Calculated properties

compound	symmetry	case	functional	calculated bandgap energy [eV]	experimental value
GeI2	P63mc	on the lattice of GeAt2	DSH	2.89	unstrained GeI2 (P-3m1): band gap = 2.59 eV (optical measurement)